Simulation summary

PBE gives Zr2HfN3 (P-3m1) a cell volume per atom of 12 Å3/atom.

PBEsol predicts that SnSi3C2Ge2 (Cm) (remark: doubtful: it includes the strain energy of another functional's geometry) has an E_f of 0.2 eV/atom.

PBE predicts that ScBe2 (Fd-3m) (at a pressure of 9 GPa) has a cell volume per atom of 12 Å3/atom.

rVV10 gives WMo3Te8 (P-6m2) a cell volume per atom of 27 Å3/atom.

PBEsol gives MnCu3KS4 (P-43m) a calculated E_gap of 0.0 eV.

GW (G0W0@PBE) gives HgZnS2 (P-4m2) (ε_[100] = +1.5%, uniaxial) a calculated E_g^dir of 1.125 eV.

SevenNet-l3i5 (machine-learned potential) gives GeSi3 (R3m) (+1.5% biaxial strain in the (0001) plane) a cell volume per atom of 22 Å3/atom.

WC predicts that hafnium (Hf) (Fm-3m) has a cell volume per atom of 22 Å3/atom. Experimentally, Hf (P63/mmc) has a volume of 22.38 Å³/atom (diffraction).

r2SCAN gives TaNb3N4 (R-3m) (at 1.5 GPa) an average DOS within approximately ±0.2 eV of the Fermi level of 0.435 states/eV per atom.

revPBE gives GaScN2 (P-4m2) a cell volume per atom of 14 Å3/atom.

rigid-ion Morse (force field) gives SnGeO4 (I-4m2) a cell volume per atom of 12 Å3/atom.

PBE predicts that TiHfSr2O6 (P4/mmm) has a cell volume per atom of 13 Å3/atom.

SCAN gives a 2D sheet of ZnMgCl4 a VBM depth below vacuum of 8.4 eV.

r2SCAN gives cubic cesium lead iodide a lattice constant a of 6.348 angstrom, a crystallographic density D_x of 4.679 g/cm³ and a mean nearest-neighbor separation of 3.437 angstrom. Measurements on CsPbI3 (Pm-3m) find a = 6.289 Å (cubic perovskite).

PET-OMAD-S (machine-learned potential) gives CrWO6 (P4/mbm) a min. optical phonon freq. at Γ (imag. as negative) of -461.6 cm⁻¹.

r2SCAN gives HZO (HfZrO4) (P-4m2) a calculated E_g^dir of 4.865 eV.